Calculated properties

Formula  Space group  Case  Functional  Calculated band gap [eV]  measured
CdF₂  Fm-3m  constrained to the HgF₂ lattice  GGA-PBEsol  2.44  unstrained CdF2 (Fm-3m): band gap = 8.0 eV (approximate value)
NbCo₂  Fd-3m  (111) in-plane biaxial strain of -1%  revPBE  0.00  unstrained NbCo2 (MgCu2 type, Fd-3m): band gap = 0 eV (a metal, no gap)
ordered In₀.₅Ga₀.₅S₀.₅Te₀.₅  Pm  (001) in-plane biaxial strain of +1.6%  GW (G₀W₀@PBE)  1.45  -
BiGa₂N₃  P3m1  constrained to the InGa₂N₃ lattice  GGA-PBEsol  0.00  -
rutile GeO₂  P4₂/mnm  external pressure of 5 GPa  GGA-PBEsol  1.81  GeO2 (rutile, P42/mnm) at ambient pressure: band gap = 4.68 eV (10 K, optical absorption)
SiO2  Fddd  +1% biaxial strain in the (001) plane, other dimensions held  BLYP  5.36  unstrained SiO2 (α-quartz, P3121): band gap = 8.9 eV
Li₆ZnO₄  P4₂/nmc  (001) in-plane biaxial strain of +1.5%  GGA-PBE  3.46  -
rock-salt CsBr  Fm-3m  -  PBE0  6.33  CsBr (CsCl type, Pm-3m): band gap = 7.3 eV (mostly low-temperature values)
TiCl₄  P2/c  -  HSE06  3.67  -
Sc2InAl2N5  R3m  -  B3LYP  2.43  -
ordered CdS₀.₆Se₀.₄  R3m  external pressure of 8 GPa  PBE+D3(BJ)  0.90  -
MgZn2O3  Imm2  -  LDA  1.36  MgZn2O3 (alloy, P63mc): band gap = 3.99 eV (film, optical transmission)